1. B2 BaS: r2SCAN+rVV10 V/N 27.7 Å³/atom; vs measured: BaS (Fm-3m): volume 32.58 Å³/atom (diffraction)
2. Hf2Ni2Sn [Pmn21]: r2SCAN V/N 17.8 Å³/atom
3. Rb₂CuFeCl₆ [R-3m]: r2SCAN+rVV10 V/N 23.9 Å³/atom
4. NaMnWBr₆ [P312]: r2SCAN+U V/N 30.2 Å³/atom